{"compound": "SiO₂", "space_group": "Cmcm", "method": "HSE06", "calculated least direct gap [eV]": 7.24, "calculated band gap with spin-orbit coupling [eV]": 7.24, "expt.": "SiO2 (P42/mnm): optical gap = 8.75 eV (single crystal, 290 K, optical absorption threshold); SiO2 (amorphous, fused silica): band gap = 8.9 eV"}
{"compound": "TaSe₃", "space_group": "Pmmn", "method": "r2SCAN+rVV10", "mean interband ε2 from 800 to 2500 nm": 7.7}
{"compound": "La₆AsTe₅", "space_group": "C2/m", "method": "r2SCAN+rVV10", "elastic constant (C44) [GPa]": 50.8, "elastic constant (C55) [GPa]": 50.4, "elastic constant (C66) [GPa]": 32.7, "elastic constant (C15) [GPa]": -24.7, "elastic constant (C25) [GPa]": 25.1, "elastic constant (C35) [GPa]": 0.1}
{"compound": "Na₁₁Zn₂O₈", "space_group": "Pmm2", "method": "r2SCAN", "states at the Fermi level per eV per atom of its element (Zn 3d)": 0.40, "states at the Fermi level per eV per atom of its element (O 2p)": 0.75}